{"compound": "MoSTe", "system": "two-dimensional structure", "method": "HSE06", "calculated band-gap energy [eV]": 0.43}
{"compound": "Sc2InGaN4", "space_group": "Pmm2", "method": "PBE", "remark": "doubtful", "hole effective mass mh* harmonically averaged over directions [m₀]": 0.620}
{"compound": "ordered AlP₀.₅As₀.₅", "space_group": "#115", "system": "on the lattice of Ga2PAs", "method": "r²SCAN", "remark": "without LO-TO splitting", "highest phonon wavenumber at q = 0 (without LO–TO splitting) [cm⁻¹]": 453}
{"compound": "rutile TiO2", "space_group": "P42/mnm", "system": "-1% uniaxial strain along [100]", "experimental value": "unstrained TiO2 (rutile, P42/mnm): band gap 3.0 eV (direct)", "method": "PBEsol", "calculated band-gap energy [eV]": 1.85}
{"compound": "bismuth tantalate", "space_group": "#141", "method": "PBEsol", "heat of formation [eV/atom]": -2.15}
{"compound": "Pb₃ZrNb₂O₉", "space_group": "#65", "method": "r²SCAN", "average volume per atom [Å^3/atom]": 13.7}
{"compound": "Al₂CoCu", "space_group": "#123", "system": "+2.4% uniaxial strain along [110]", "method": "LDA", "remark": "without LO-TO splitting", "highest phonon wavenumber at q = 0 (without LO–TO splitting) [cm⁻¹]": 390}
{"compound": "Mn₃SnN", "space_group": "#166", "method": "PBE", "length of lattice vector a [Å]": 5.556, "c lattice constant [Å]": 7.071, "theoretical density [g/cm3]": 7.840, "mean nearest-neighbour (NN) spacing [Å]": 2.148, "smallest first-neighbour distance of nitrogen [Å]": 1.990, "distance from N to its farthest first-shell neighbor [Å]": 1.990}
{"compound": "GaP", "space_group": "R-3m", "system": "+1.5% biaxial strain in the (0001) plane", "method": "LDA", "strain energy [meV per atom]": 5.299, "mean in-plane stress σ∥ (positive = tensile) [GPa]": 2.770}
{"compound": "La₂FeTiS₆", "space_group": "#225", "method": "LAK", "calculated band-gap energy [eV]": 0.43}
{"compound": "RbMo₂NiO₇", "space_group": "#13", "method": "r²SCAN", "total magnetic moment per atom [μB/atom]": 0.27}
{"compound": "ordered PbHf₀.₅Ti₀.₅O₃", "space_group": "#99", "method": "PBEsol", "average volume per atom [Å^3/atom]": 13.3}
{"compound": "Mg₂FeRhNi₄C₂", "space_group": "#139", "method": "PET-OMat-S (machine-learned potential)", "bulk modulus [GPa]": 177}
{"compound": "In₄GaAl₂P₇", "space_group": "#160", "method": "PBEsol", "calculated min. direct gap [eV]": 0.833}
{"compound": "MnFe₂Pt₄Ni₅", "space_group": "#25", "method": "LDA", "length of lattice vector a [Å]": 3.621, "unit-cell edge length b [Å]": 3.640, "c lattice constant [Å]": 10.98, "theoretical density [g/cm3]": 14.23, "mean nearest-neighbour (NN) spacing [Å]": 2.539, "smallest first-neighbour distance of iron [Å]": 2.512}
{"compound": "Zn3Mg3N4", "space_group": "P2/m", "method": "PBE", "wavenumber of the lowest-lying optical phonon at the Brillouin zone centre (negative if imaginary) [cm⁻¹]": 41.62}
{"compound": "YPb₂TaO₆", "space_group": "#38", "system": "+4.5% uniaxial strain along [010]", "method": "PBE", "wavenumber of the lowest-lying optical phonon at the Brillouin zone centre (negative if imaginary) [cm⁻¹]": 38.47}
{"compound": "InGaAs2", "space_group": "Cm", "method": "LDA", "average volume per atom [Å^3/atom]": 24.8}
{"compound": "TiGeSi", "space_group": "#3", "method": "PBEsol", "calculated band-gap energy [eV]": 0.00}
{"compound": "TiV₂NbO₈", "space_group": "#12", "system": "+1.6% biaxial strain in the (010) plane", "method": "PBE", "total magnetic moment per atom [μB/atom]": 0.25}
{"compound": "delafossite AuAlO₂", "space_group": "#166", "system": "at 6 GPa", "method": "SevenNet-l3i5 (machine-learned potential)", "average volume per atom [Å^3/atom]": 10.8}
{"compound": "ZrTiN2", "space_group": "P2/m", "system": "+2.4% uniaxial strain along [001]", "method": "optB86b-vdW", "N(E) within ~0.4 eV of EF [states/eV per atom]": 0.385}
{"compound": "TiCu", "space_group": "P-6m2", "system": "at 7.5 GPa", "experimental value": "TiCu (P4/mmm) at ambient pressure: volume 14.08 Å³/atom (diffraction)", "method": "EAM (force field)", "remark": "doubtful: it relaxed to a cell whose proportions differ from the given one's by over 8%", "average volume per atom [Å^3/atom]": 14.1}
{"compound": "ordered MnP₀.₅As₀.₅", "space_group": "#187", "method": "PBE", "N(E) within ~0.2 eV of EF [states/eV per atom]": 0.676, "mean Fermi speed [10⁵ m/s]": 3.144, "near-EF spin polarization [%]": -31.01, "largest single-site spin moment (m_max) [Bohr magnetons]": 2.537}
{"compound": "TaCoIr", "space_group": "Imma", "method": "SevenNet-l3i5 (machine-learned potential)", "isotropic shear modulus μ (Hill approximation) [GPa]": 87.70, "Young's modulus (Voigt–Reuss–Hill average) [GPa]": 240.0, "Poisson's ratio νH in the Hill approximation": 0.368, "isotropic aggregate VP [km s⁻¹]": 5.021, "shear sound speed (polycrystalline) [km s⁻¹]": 2.294, "Debye temperature derived from elastic moduli [K]": 316.7}
{"compound": "hexagonal cadmium telluride", "system": "-1% biaxial strain in the (0001) plane", "experimental value": "unstrained CdTe (F-43m): volume 34.01 Å³/atom (diffraction)", "method": "PBEsol", "average volume per atom [Å^3/atom]": 33.5}
{"compound": "SnGeSiS₆", "space_group": "#9", "system": "-3% biaxial strain in the (001) plane", "method": "PBE", "average volume per atom [Å^3/atom]": 24.8}
{"compound": "In₂PBr", "space_group": "#160", "method": "LDA", "average volume per atom [Å^3/atom]": 30.5}
{"compound": "ordered MgSi₀.₅Ge₀.₅O₃", "space_group": "#146", "method": "PBE", "average volume per atom [Å^3/atom]": 9.4}
{"compound": "WAsBi", "space_group": "Pmn21", "method": "PET-OMAD-S (machine-learned potential)", "average volume per atom [Å^3/atom]": 21.6}
{"compound": "Ga3PSb2", "space_group": "Imm2", "method": "LDA", "average volume per atom [Å^3/atom]": 25.2}
{"compound": "Al₃P₂N", "system": "two-dimensional structure", "method": "PBE", "conduction band minimum below the vacuum level [eV]": 2.81}